DFT results

Cd3ZnO4 in Pmn21 | DFT-HSE06 | theoretical bandgap 1.31 eV [experiment: Cd3ZnO4 (alloy, Fm-3m): optical gap = 2.8 eV]
orthorhombic YIrZn in Cmcm, (130) face | DFT-r2SCAN | surface formation energy 1.26 J/m2